Simulation summary

According to SOGGA, BiAuF6 (Fm-3m) (remark: doubtful: a missing or small moment may come from starting with too little spin, or none) has a mean density of states in a window of roughly ±0.2 eV centred on E$_{F}$ of 0.440 states/eV per atom.
According to optB88-vdW, the Rh-Cu compound Rh$_{2}$Cu$_{3}$ (R$\bar{3}$m, no. 166) (in the Au$_{2}$Cu$_{3}$ lattice) has a mean density of states in a window of roughly ±0.2 eV centred on E$_{F}$ of 1.197 states/eV per atom, a spin polarisation in the vicinity of the Fermi level of -56.07 % and a highest spin magnetic moment among all atomic sites of 0.841 μ_B.
According to vdW-DF, Heusler MgNi$_{2}$In has a mean density of states in a window of roughly ±0.2 eV centred on E$_{F}$ of 0.633 states/eV per atom and a ⟨v$_{F}$⟩ of 5.498 10⁵ m/s.
At the optB86b-vdW level, SrZn2GaGe (Imm2) shows a mean density of states in a window of roughly ±0.2 eV centred on E$_{F}$ of 0.218 states/eV per atom.
At the vdW-DF2 level, Ru7Al (P-6m2) shows a mean density of states in a window of roughly ±0.2 eV centred on E$_{F}$ of 0.947 states/eV per atom.
At the DFT-PBEsol level, the Ta-In compound Ta$_{3}$In (P4/mmm, no. 123) (biaxial ε$_{∥}$ = -2.4%, (100) plane) shows a mean density of states in a window of roughly ±0.2 eV centred on E$_{F}$ of 0.600 states/eV per atom, a ⟨v$_{F}$⟩ of 3.529 10⁵ m/s, an E$_{strain}$ of 14.39 meV atom⁻¹ and a mean in-plane stress σ$_{∥}$ (positive = tensile) of -5.075 GPa.
According to DFT-r2SCAN, the Zr-Ta-Nb compound ZrTaNb (I4mm, no. 107) has a mean density of states in a window of roughly ±0.2 eV centred on E$_{F}$ of 1.261 states/eV per atom, a ⟨v$_{F}$⟩ of 3.710 10⁵ m/s, a polarization-averaged intraband plasma energy of 5.424 eV, a basal-plane Drude plasma energy ħω_p of 5.897 eV, a Drude plasma energy ħω_p along the c axis of 4.324 eV and a ⟨ρλ⟩ (orientational average) of 7.460 10⁻¹⁶ Ω m².
According to PBEsol+SOC, CsNaCd$_{2}$Sb$_{2}$ (cesium sodium cadmium antimonide) (P$\bar{3}$m1, no. 164) has a mean density of states in a window of roughly ±0.2 eV centred on E$_{F}$ of 0.035 states/eV per atom.
At the DFT (LDA) level, the W-Al compound WAl$_{3}$ (Pm$\bar{3}$m, no. 221) (in the TiAl$_{3}$ lattice) shows a mean density of states in a window of roughly ±0.2 eV centred on E$_{F}$ of 0.792 states/eV per atom and a ⟨v$_{F}$⟩ of 4.030 10⁵ m/s.
At the DFT-HSE06 level, HfPt2Cu (I4/mmm) shows a mean density of states in a window of roughly ±0.2 eV centred on E$_{F}$ of 0.298 states/eV per atom and a ⟨v$_{F}$⟩ of 7.077 10⁵ m/s.
According to DFT-PBEsol, HfNiSi$_{4}$ (hafnium nickel silicide) (R$\bar{3}$m, no. 166) (in the TiNiSi$_{4}$ lattice) (remark: doubtful: the average over energy may be far from the value at the Fermi level itself, and can even change the other way) has a mean density of states in a window of roughly ±0.2 eV centred on E$_{F}$ of 0.292 states/eV per atom.
According to BLYP, the Mg-Zr-Zn compound MgZrZn (P4/nmm, no. 129) has a mean density of states in a window of roughly ±0.2 eV centred on E$_{F}$ of 0.607 states/eV per atom.
According to DFT-PBEsol, BaPdInZn2 (I4mm) (on the lattice of BaPdInSn2) has a mean density of states in a window of roughly ±0.2 eV centred on E$_{F}$ of 0.717 states/eV per atom, a polarization-averaged intraband plasma energy of 3.931 eV, a basal-plane Drude plasma energy ħω_p of 4.202 eV, a Drude plasma energy ħω_p along the c axis of 3.324 eV, a ⟨ρλ⟩ (orientational average) of 16.94 10⁻¹⁶ Ω m² and an in-plane ρλ product of 14.28 10⁻¹⁶ Ω m².
When CeScSi (P-1) is measured, the ordered moment is 1.51 μB (for Ce, 1.5 K, neutron powder diffraction). According to TM, CeScSi (cerium scandium silicide) (I4/mmm, no. 139) has a mean density of states in a window of roughly ±0.2 eV centred on E$_{F}$ of 2.514 states/eV per atom, a spin polarisation in the vicinity of the Fermi level of 51.01 % and a highest spin magnetic moment among all atomic sites of 0.871 μ_B.
According to HSE12, Ta$_{4}$GaSiN$_{2}$ (P$\bar{6}$m2, no. 187) (in the V$_{4}$GaSiN$_{2}$ lattice) has a mean density of states in a window of roughly ±0.2 eV centred on E$_{F}$ of 0.337 states/eV per atom.
At the DFT-PBEsol level, the La-Zn-Ga-Al compound LaZnGaAl$_{2}$ (Imm2, no. 44) shows a mean density of states in a window of roughly ±0.2 eV centred on E$_{F}$ of 0.286 states/eV per atom, a Hill-averaged shear modulus G$_{H}$ of 41.74 GPa, a Young's modulus E in the Hill approximation of 106.0 GPa, a polarization-averaged intraband plasma energy of 3.403 eV, a ⟨ρλ⟩ (orientational average) of 27.33 10⁻¹⁶ Ω m² and a Voigt-Reuss-Hill Poisson ratio ν$_{VRH}$ of 0.270.
At the mBEEF level, Ti2As (P4/nmm) (on the lattice of Sc2As) shows a mean density of states in a window of roughly ±0.2 eV centred on E$_{F}$ of 1.129 states/eV per atom.
At the DFT (LDA) level, the Ti-Ru-Cu compound Ti$_{3}$Ru$_{4}$Cu (Pmmm, no. 47) shows a mean density of states in a window of roughly ±0.2 eV centred on E$_{F}$ of 0.690 states/eV per atom.
At the DFT-HSE06 level, SnPtGe (tin platinum germanide) (F$\bar{4}$3m, no. 216) shows a mean density of states in a window of roughly ±0.2 eV centred on E$_{F}$ of 0.289 states/eV per atom and a ⟨v$_{F}$⟩ of 10.24 10⁵ m/s.
According to optB86b-vdW, the Ba-Ag-Sn compound BaAgSn (P6$_{3}$/mmc, no. 194) has a mean density of states in a window of roughly ±0.2 eV centred on E$_{F}$ of 1.199 states/eV per atom.
According to r2SCAN+SOC, the Sr-Pd-Cu compound Sr$_{2}$PdCu (R3m, no. 160) (biaxial ε$_{∥}$ = -3%, (11$\bar{2}$0) plane) has a mean density of states in a window of roughly ±0.2 eV centred on E$_{F}$ of 0.636 states/eV per atom, a ⟨v$_{F}$⟩ of 4.798 10⁵ m/s, an E$_{strain}$ of 8.834 meV atom⁻¹ and a mean in-plane stress σ$_{∥}$ (positive = tensile) of -1.522 GPa.
At the TPSS level, the Y-Pt-Pd-Al compound Y$_{2}$Pt$_{3}$PdAl$_{2}$ (P3m1, no. 156) shows a mean density of states in a window of roughly ±0.2 eV centred on E$_{F}$ of 0.530 states/eV per atom.
At the PBEsol+SOC level, L12 Pt3Sn (Pm-3m) (-2% biaxial strain in the (001) plane) shows a mean density of states in a window of roughly ±0.2 eV centred on E$_{F}$ of 0.291 states/eV per atom and a ⟨v$_{F}$⟩ of 2.734 10⁵ m/s.
At the r2SCAN+D3(BJ) level, BaLaSn$_{2}$Ge$_{2}$ (barium lanthanum tin germanide) (P$\bar{3}$m1, no. 164) shows a mean density of states in a window of roughly ±0.2 eV centred on E$_{F}$ of 0.455 states/eV per atom.